GeSSe [P3m1] / DFT-LDA / elastic constant C44 11.31 GPa / ν_VRH 0.279
Ag3AsSe3 [R3c], +0.75% biaxial strain in the (0001) plane / DFT (PBEsol) / a 11.42 angstrom / unit-cell parameter c 8.278 angstrom / density 6.769 g/cm^3 / mean nearest-neighbor separation 2.499 angstrom / shortest As–neighbor distance in the first coordination shell 2.456 angstrom / distance from arsenic to the furthest atom in its first coordination sphere 2.456 angstrom; vs experiment: unstrained Ag3AsSe3 (R3c): a = 11.299, c = 8.759 Å (diffraction)
PtNi3Ge2Si2 [Pm] / DFT (PBEsol) / density 8.959 g/cm^3 / mean nearest-neighbor separation 2.336 angstrom / a 5.315 angstrom / length of lattice vector b 3.453 angstrom / unit-cell parameter c 5.782 angstrom / cell angle beta (conventional cell) 90.19 °
ZrNbN2 [P-3m1] / DFT (PBE) (remark: doubtful: it includes the strain energy of another functional's geometry) / heat of formation -1.40 eV/atom
Ti2CrN3 [P-3m1] / DFT (r2SCAN) / density of states within about 0.2 eV of the Fermi energy 0.405 states/eV per atom / degree of spin polarisation around EF 4.29 % / largest local magnetic moment (spin contribution) 2.487 μ_B
HfV3O8 [Pm] / DFT (PBEsol) / heat of formation -2.65 eV/atom
BaLaBiI8 [C2] / PBEsol0 / calculated minimum direct band gap 2.659 eV
In3GaTeSe3 [P3m1], +2.4% biaxial strain in the (0001) plane, other dimensions held / PBE+D3(BJ) / strain energy 7.095 meV atom⁻¹ / average of the two in-plane principal stresses (tension taken as positive) 1.751 GPa
K4PbP2 [R-3m] / SevenNet-l3i5 (machine-learned potential) (remark: without LO-TO splitting) / highest-frequency Γ mode without LO–TO splitting 265 cm-1
YScAl2O6 [P-3m1] / DFT (PBE) / orientationally averaged effective hole mass (harmonic average) 1.198 m0 / Hill shear modulus 90.82 GPa / E_VRH 233.6 GPa / elastic constant C11 274.2 GPa / elastic constant C12 122.0 GPa
TiSn2SSe5 [P3m1] / rev-vdW-DF2 / volume per atom 24.3 Å³/atom
SnSi3 [R3m], +1.5% uniaxial strain along [11-20], other dimensions held / PET-OMAD-S (machine-learned potential) (remark: without LO-TO splitting) / highest-frequency Γ mode without LO–TO splitting 447 cm-1
ThSbTe [P4/nmm], +1% biaxial strain in the (001) plane / MACE-MPA-0 (machine-learned potential) / volume per atom 30.3 Å³/atom
GeZnSSe [P-6m2] / HSE03 (remark: doubtful: the step to a band edge, which was taken from another method's bands, may not hold here) / calculated minimum direct band gap 0.828 eV
PtSn [Pm-3m], on the lattice of CoSn / DFT (PBEsol) / elastic constant C44 92.28 GPa / ν_VRH 0.453
Au [Im-3m] / MACE-MPA-0 (machine-learned potential) / elastic constant C11 132.6 GPa / elastic constant C12 142.6 GPa / elastic constant C44 51.93 GPa
RbAuC2N2 [R-3], +0.8% biaxial strain in the (0001) plane / DFT (PBE) / strain energy 0.001 meV atom⁻¹ / average of the two in-plane principal stresses (tension taken as positive) 0.063 GPa
Ba2InSbSe5 [Cmc21], -1.5% biaxial strain in the (001) plane / CHGNet 0.3.0 (machine-learned potential) / volume per atom 31.5 Å³/atom; vs experiment: unstrained Ba2InSbSe5 (Cmc21): volume = 29.56 Å³/atom (153 K, diffraction)
ScInN2 [R-3m] / LDA (VWN) / calculated band gap 1.78 eV
delafossite PdCoO2 [R-3m], -1.5% uniaxial strain along [11-20] / PW91 / avg. Fermi velocity vF 4.580 10⁵ m/s
BAlN2 [P3m1] / DFT (PBEsol) / ΔE relative to Cm 41.96 meV atom⁻¹
SnSi5C6 [C2] / DFT (PBEsol) / heat of formation -0.06 eV/atom
In2GaAlO6 [P-6m2] / DFT (r2SCAN) / orientationally averaged effective hole mass (harmonic average) 1.905 m0 / Hill shear modulus 89.88 GPa / E_VRH 234.9 GPa / elastic constant C11 307.1 GPa / elastic constant C12 161.3 GPa
ordered Sn0.25Ge0.75O2 [P2], -2% uniaxial strain along [001] / optB88-vdW / calculated minimum direct band gap 1.255 eV